CaZn2Cu3 (Cmmm) / PBEsol / volume: 15 Å³ per atom
WReS3Se (P3m1) / PBE+D3(BJ) / density: 8.375 g/cm³ / mean distance to the nearest neighbour: 2.420 Å / lattice constant a: 3.219 Å / lattice constant c: 12.05 Å / mean distance from the Re site to its 6 nearest neighbours: 2.387 Å
Pb2SSe (R-3m), at 0.5 gigapascals / PET-OMat-S (machine-learned potential) / lowest optical phonon at the zone centre (negative if imaginary): 39.93 cm⁻¹
PtInSn (Pmmn) / r²SCAN / density of states within about 0.4 eV of the Fermi level: 0.313 states/eV per atom
paraelectric LiNbO3 (R-3c), at 3 GPa / PBEsol / volume: 10 Å³ per atom; vs measured: LiNbO3 (R-3c) at ambient pressure: volume = 10.29 Å³/atom (diffraction)
ZnHgS2 (P-4m2), +1.5% uniaxial strain along [100], other dimensions held / PBE / lowest optical phonon at the zone centre (negative if imaginary): 36.83 cm⁻¹
GeO (Cmce) / rVV10 / electron effective mass: 0.38 electron masses
SrCuGaP2 (I-4m2) / WC / shear modulus (Hill average): 20.88 GPa / Young's modulus (Hill average): 57.13 GPa / elastic constant C11: 164.2 GPa / elastic constant C12: 27.55 GPa / elastic constant C13: 39.35 GPa / elastic constant C33: 115.2 GPa
ScGaN2 (Fd-3m) / PBEsol / density: 5.762 g/cm³ / mean distance to the nearest neighbour: 2.161 Å / lattice constant a: 8.697 Å
Ga2Te3 (R-3m) / PBE+D3 / density of states within about 0.2 eV of the Fermi level: 0.322 states/eV per atom
Ni (Fm-3m), spins ferromagnetic / r²SCAN / density of states within about 0.4 eV of the Fermi level: 1.192 states/eV per atom / spin polarisation near the Fermi level: -75.85 % / largest spin moment on one atom: 0.744 μB; vs measured: Ni (fcc, Fm-3m): ordered moment = 0.6 μB (for Ni, 0 K, neutron diffraction)
CdCl2, two-dimensional (2D) nanosheet / PBEsol / mean in-plane Young's modulus of the sheet: 27.11 N/m
B20 RuGe (P213), -2% uniaxial strain along [110] / PET-MAD-S 1.6 (machine-learned potential) / energy relative to the unstrained cell: 2.962 meV/atom / uniaxial stress, positive in tension: -3.510 GPa
Sr3ReH7 (P63/mmc), -3% uniaxial strain along [0001] / PBEsol / electron effective mass: 0.92 electron masses
As2Se3 (C2/m) / PBE+D3(BJ) / shortest distance from As to its first shell of neighbours: 2.465 Å / longest distance from As to its first shell of neighbours: 2.775 Å
Co3Ni3Sn4S4 (Cm) / PBEsol / lattice constant a: 9.216 Å / lattice constant b: 5.323 Å / lattice constant c: 9.279 Å / density: 7.406 g/cm³ / mean distance to the nearest neighbour: 2.289 Å / β of the conventional cell: 109.7 °
W (Im-3m) / r²SCAN / elastic constant C44: 146.7 GPa / Poisson's ratio (Hill average): 0.292 / longitudinal speed of sound in a polycrystal: 5.291 km/s / transverse speed of sound in a polycrystal: 2.868 km/s / elastic Debye temperature: 380.2 K; vs measured: C44 = 160.83 GPa (cubic, single crystal, 297 K), Poisson's ratio = 0.284 (bcc), longitudinal speed of sound = 5.22 km/s (298 K, annealed), transverse speed of sound = 2.9 km/s, Debye temperature = 400 K (compiled low-temperature limit)
Si3Ge2Sn (Imm2) / LDA / volume: 22 Å³ per atom
Sr4As2O (I4/mmm), uniaxial strain ε = +1.5% along [110] / revPBE / theoretical band gap: 1.4 eV
NbMoSe4 (P-6m2) / r2SCAN+rVV10 / density of states within about 0.2 eV of the Fermi level: 0.447 states/eV per atom
Mg2CdZn2S5 (Imm2) / r²SCAN / static dielectric constant: 8
Mg2GeO2S2 (Cm), -1.2% isotropic strain within the (001) plane / MACE-MPA-0 (machine-learned potential) / volume: 15 Å³ per atom
NbReS4 (P-6m2) / r²SCAN / magnetic moment: 0.1 μB per atom
GeSi5 (Imm2) / GLLB-SC (remark: doubtful) / electron effective mass: 0.28 electron masses
Nd2NiO4 (I4/mmm), at 6 gigapascals / PBE (remark: not the ground state) / magnetic moment: 1.0 μB per atom
fluorite TiO2 (Fm-3m) / r²SCAN / energy relative to the anatase structure: 276.4 meV/atom
TaSnS4 (P-3m1) / r2SCAN+D3(BJ) / formation energy: -0.7 eV per atom
CoAg2Cu (P-6m2), +1% isotropic strain within the (0001) plane / PET-OMat-S (machine-learned potential) / energy relative to the unstrained cell: 1.833 meV/atom / mean in-plane stress, positive in tension: 1.924 GPa
Au3Sn (P-6m2) / LDA / density of states within about 0.2 eV of the Fermi level: 0.313 states/eV per atom / mean Fermi velocity: 11.35 10⁵ m/s / elastic constant C11: 187.6 GPa / elastic constant C12: 140.8 GPa / elastic constant C13: 123.5 GPa / elastic constant C33: 179.9 GPa
In3GaP4 (R3m), -1.6% isotropic strain within the (0001) plane / PBEsol / lattice constant a: 4.015 Å / lattice constant c: 40.44 Å / density: 4.749 g/cm³ / mean distance to the nearest neighbour: 2.453 Å / shortest distance from P to its first shell of neighbours: 2.350 Å / longest distance from P to its first shell of neighbours: 2.545 Å
HgIn (R-3m), +1.2% isotropic strain within the (0001) plane / PBEsol / volume: 25 Å³ per atom; vs measured: unstrained HgIn (R-3m): volume = 24.12 Å³/atom (diffraction)
Pb3GeSn2 (I-4m2), at 3 gigapascals / r2SCAN+rVV10 / density of states within about 0.2 eV of the Fermi level: 0.134 states/eV per atom